Simulation summary

Within DFT (PBE), orthorhombic MgSnV2O8 [Amm2] (remark: doubtful) is found to have a CBM effective mass of 1.36 m_0. Within DFT (PBE), monoclinic ZrTiV4Si12 [P2] is found to have a N(E) within ~0.4 eV of E_F of 0.365 states/eV per atom. Within DFT (PBEsol), a two-dimensional (2D) nanosheet of SnGeSe2 (+3.2% in-plane uniaxial strain perpendicular to the shortest lattice vector, other dimensions fixed) is found to have a calculated lowest direct bandgap of 1.070 eV. Mg4Se3Te [P3m1] was studied in DFT (PBEsol), where its calculated lowest direct bandgap equals 1.613 eV. Within DFT (PBEsol), YSc2In2N5 [R-3m] (+0.5% biaxial strain in the (11-20) plane) is found to have a directionally averaged hole effective mass (harmonic mean) of 0.414 m_0, a strain energy of 0.656 meV atom⁻¹ and an average in-plane stress (tensile positive) of 1.937 GPa. monoclinic Cd10SSe8Te [Cm] was studied in DFT (PBEsol), where its volume equals 28.4 Å³/atom. Fe4PbMn3O12 [Immm] was studied in PBE+U, where its E_f equals -1.73 eV/atom. rhombohedral Ga3Al4NAs6 [R3m] was studied in GFN1-xTB (tight binding), where its volume equals 21.1 Å³/atom. When Ga3AlN4 (alloy, P63mc) is measured, the band gap is 3.95 eV (film, 106 nm, 300 K, spectroscopic ellipsometry). trigonal Ga3AlN4 [P3m1] (at p = 5 GPa) was studied in DFT (PBEsol), where its calculated bandgap energy equals 2.47 eV. LiMgN [Pnma] (-1.5% biaxial strain in the (100) plane) was studied in PET-MAD-S 1.6 (machine-learned potential), where its volume equals 10.0 Å³/atom. trigonal HfZrS3Se [P3m1] (ε_biax = +2.4% in the (0001) plane) was studied in GW (G0W0 from PBE), where its calculated lowest direct bandgap equals 2.087 eV. Experiment gives Mg2GeO4 (spinel, Fd-3m) an optical gap of 5.1 eV (film, spectroscopic ellipsometry). Within DFT (PBEsol), trigonal Mg2GeO4 (magnesium orthogermanate) [P-3m1] (ε_biax = +1% in the (0001) plane) is found to have a calculated bandgap energy of 3.25 eV.